## BaPtSe6 (space group R-3)
r2SCAN, of the electrons alone, at long wavelengths results
birefringence δ: 0.013
RI: 3.386

## CuAuI2 (space group Cccm)
r2SCAN, of the electrons alone, at long wavelengths results
birefringence δ: 0.674
RI: 2.293

## PbS (space group Pnma)
r2SCAN, of the electrons alone, at long wavelengths results
birefringence δ: 0.405
RI: 3.399
lab value: PbS (Fm-3m): refractive index = 4.19 (at 6000 nm)

## tungstenite (WS2) (space group P63/mmc)
r2SCAN, of the electrons alone results
birefringence δ: 1.311
RI: 3.264
lab value: size of the birefringence = 1.31 (roughly, optically negative, for light of 1,550 nm, by spectroscopic ellipsometry, on exfoliated multilayer flakes), refractive index = 2.44 (layered, uniaxial, at 1550 nm, along c, spectroscopic ellipsometry)

## LiBaP (space group P-6m2)
r2SCAN, of the electrons alone, at long wavelengths results
birefringence δ: 0.402
RI: 2.775

## FrLaO2 (space group P3121)
HSE06, of the electrons alone, at long wavelengths results
birefringence δ: 0.030
RI: 1.778

## AgAuBr4 (space group I4/mcm)
r2SCAN, of the electrons alone, at long wavelengths results
birefringence δ: 0.398
RI: 2.783

## NaTlAl2Te4 (space group I422)
r2SCAN, of the electrons alone results
birefringence δ: 0.105
RI: 2.873

## CsMgSb (space group P63/mmc)
r2SCAN, of the electrons alone, at long wavelengths results
birefringence δ: 0.492
RI: 2.559

## Ge2TeI2 (space group R-3m)
r2SCAN, of the electrons alone results
birefringence δ: 1.322
RI: 3.693

## RbLiSn2Te3 (space group R3m)
r2SCAN, of the electrons alone, at long wavelengths results
birefringence δ: 1.139
RI: 3.488

## Li4Ga3Si3O12Cl sodalite
r2SCAN, of the electrons alone, at long wavelengths results
birefringence δ: 0.000
RI: 1.590

## NaRaF3 (space group P4/mbm)
r2SCAN, of the electrons alone, at long wavelengths results
birefringence δ: 0.016
RI: 1.544

## Tl2CdSe2 (space group Ibam)
r2SCAN, of the electrons alone, at long wavelengths results
birefringence δ: 0.135
RI: 3.059

## KSn2SbTe4 (space group R-3m)
r2SCAN, of the electrons alone results
birefringence δ: 2.192
RI: 4.751

## Li2AlCl5 (space group P21)
r2SCAN, of the electrons alone, at long wavelengths results
birefringence δ: 0.017
RI: 1.596

## BeP2O6 (space group I-42m)
r2SCAN, of the electrons alone, at long wavelengths results
birefringence δ: 0.015
RI: 1.435

## TiB2O5 (space group Amm2)
r2SCAN, of the electrons alone, at long wavelengths results
birefringence δ: 0.130
RI: 1.809

## PbGeBr2Cl2 (space group P1)
r2SCAN, of the electrons alone, at long wavelengths results
birefringence δ: 0.327
RI: 2.042

## monoclinic InGaO3 (space group C2/m)
r2SCAN, of the electrons alone results
birefringence δ: 0.062
RI: 1.966

## Te7O12F4 (space group C2)
r2SCAN, of the electrons alone, at long wavelengths results
birefringence δ: 0.075
RI: 2.054

## chalcopyrite AgGaS2
r2SCAN, of the electrons alone, at long wavelengths results
birefringence δ: 0.067
RI: 2.500
lab value: size of the birefringence = 0.054 (ne < no), refractive index = 2.4 (chalcopyrite, mid-infrared)

## Ra2ZrSe4 (space group Pnma)
r2SCAN, of the electrons alone, at long wavelengths results
birefringence δ: 0.106
RI: 2.310

## BaTi2O5 (space group C2/m)
r2SCAN, of the electrons alone, at long wavelengths results
birefringence δ: 0.147
RI: 2.259

## NaBe4AlP4 (space group I-4m2)
r2SCAN, of the electrons alone, at long wavelengths results
birefringence δ: 0.212
RI: 2.809

## TlI-type TlBr
r2SCAN, of the electrons alone results
birefringence δ: 0.144
RI: 2.318
lab value: TlBr (cubic, Pm-3m): refractive index = 2.418 (at 589 nm)

## RbSbS2 (space group C2/c)
r2SCAN, of the electrons alone, at long wavelengths results
birefringence δ: 0.734
RI: 2.199

## ordered Rb0.5Na0.5Br (space group Fd-3m)
r2SCAN, of the electrons alone, at long wavelengths results
birefringence δ: 0.000
RI: 1.618

## Na3RhF6 (space group Fm-3m)
r2SCAN, of the electrons alone, at long wavelengths results
birefringence δ: 0.000
RI: 1.460

## Na6ZnS4 (space group P63mc)
r2SCAN, of the electrons alone, at long wavelengths results
birefringence δ: 0.016
RI: 1.903

## SnGeSe2 (space group Pmc21)
r2SCAN, of the electrons alone results
birefringence δ: 0.208
RI: 3.774

## K2HgTe2 (space group Ibam)
r2SCAN, of the electrons alone, at long wavelengths results
birefringence δ: 0.361
RI: 2.292